FePt$_{2}$ in No. 139, (001) surface, 5.7 Å slab | HSE12s (remark: doubtful) | work function: 5.17 eV
Ru$_{2}$CoAl$_{3}$ in No. 123, neutral vacant aluminum site (8-fold site), simulation box of 24 atoms | HSE | N(E) within ~0.4 eV of E$_{F}$: 0.531 states/eV per atom
V$_{2}$MoRu$_{3}$ in No. 123, (110) surface, 8.2 Å slab | HISS | N(E) within ~0.2 eV of E$_{F}$: 0.510 states/eV per atom
Be$_{2}$GeSiAsP$_{3}$ in No. 1 | MACE-MPA-0+D3(BJ) (machine-learned potential) | bulk modulus B: 96 GPa
YbB$_{12}$ in No. 225 | GGA-PBEsol | calculated band gap: 0.00 eV [experiment: band gap = 0.01 eV (cubic UB12-type, high-resolution photoemission spectroscopy)]
VSn$_{4}$S$_{5}$Se$_{5}$ in No. 156, neutral vacant tin site (site 3 of 4), simulation box of 45 atoms | r2SCAN+D3(BJ) | N(E) within ~0.4 eV of E$_{F}$: 0.329 states/eV per atom | spin polarization near the Fermi level: 18.30 % | total spin magnetic moment of the cell: 7.222 μ_B
ThPbI6 in P-31c | HSE | calculated largest energy gap near the Fermi level: 3.029 eV | calculated highest occupied to lowest unoccupied eigenvalue gap: 3.029 eV
YAgSe2 in P212121, (001) surface, 20.4 Å film | r2SCAN+rVV10+SOC | EA: 4.46 eV